PdSb4 (space group Ccce) / DFT-PBEsol (remark: without LO-TO splitting) / highest phonon wavenumber at q = 0 (without LO–TO splitting) 128 cm⁻¹
YZn (space group Pm-3m), on the lattice of YCu / PET-OMat-S (machine-learned potential) (remark: without LO-TO splitting) / highest phonon wavenumber at q = 0 (without LO–TO splitting) 164 cm⁻¹
CoPtGeSi (space group Pmm2) / PET-OMat-S (machine-learned potential) (remark: without LO-TO splitting) / highest phonon wavenumber at q = 0 (without LO–TO splitting) 370 cm⁻¹
LuAgOSe (space group I41md) / MACE-MPA-0+D3(BJ) (machine-learned potential) (remark: without LO-TO splitting) / highest phonon wavenumber at q = 0 (without LO–TO splitting) 495 cm⁻¹
GaAl2N3 (space group Immm), -0.8% uniaxial strain along [100] / DFT-PBEsol (remark: without LO-TO splitting) / highest phonon wavenumber at q = 0 (without LO–TO splitting) 653 cm⁻¹
PdAuBi4Sb4 (space group C222) / MACE-MPA-0 (machine-learned potential) (remark: without LO-TO splitting) / highest phonon wavenumber at q = 0 (without LO–TO splitting) 113 cm⁻¹
TiSe2, 2D slab, -3% biaxial strain in its plane / GFN1-xTB (tight binding) (remark: without LO-TO splitting) / highest phonon wavenumber at q = 0 (without LO–TO splitting) 277 cm⁻¹
cubic perovskite SrTaO3 (space group Pm-3m) / MACE-MPA-0 (machine-learned potential) (remark: without LO-TO splitting) / highest phonon wavenumber at q = 0 (without LO–TO splitting) 559 cm⁻¹
PbSi3Ge4 (space group P3m1) / PET-MAD-S 1.6 (machine-learned potential) (remark: without LO-TO splitting) / highest phonon wavenumber at q = 0 (without LO–TO splitting) 464 cm⁻¹
GeSi5 (space group P3m1), +2.25% biaxial strain in the (0001) plane / Tersoff (force field) (remark: without LO-TO splitting) / highest phonon wavenumber at q = 0 (without LO–TO splitting) 511 cm⁻¹
BaTiO3 (space group Amm2) / DFT-PBE (remark: without LO-TO splitting) / highest phonon wavenumber at q = 0 (without LO–TO splitting) 551 cm⁻¹; vs experimental value: highest zone-centre phonon 532 cm⁻¹ (Raman scattering)
Ba2SrTi3O9 (space group P3m1) / DFT-PBE (remark: without LO-TO splitting) / highest phonon wavenumber at q = 0 (without LO–TO splitting) 757 cm⁻¹
Ca2SnPCl3 (space group P4/mmm) / PET-MAD-S 1.6 (machine-learned potential) (remark: without LO-TO splitting) / highest phonon wavenumber at q = 0 (without LO–TO splitting) 262 cm⁻¹
NaFe2S4 (space group P2/m) / MACE-MPA-0 (machine-learned potential) (remark: without LO-TO splitting) / highest phonon wavenumber at q = 0 (without LO–TO splitting) 298 cm⁻¹
MgSn3O4 (space group Cm) / SevenNet-l3i5 (machine-learned potential) (remark: without LO-TO splitting) / highest phonon wavenumber at q = 0 (without LO–TO splitting) 538 cm⁻¹
Cd3WS6 (space group Fm-3m) / PET-OMAD-S (machine-learned potential) (remark: without LO-TO splitting) / highest phonon wavenumber at q = 0 (without LO–TO splitting) 469 cm⁻¹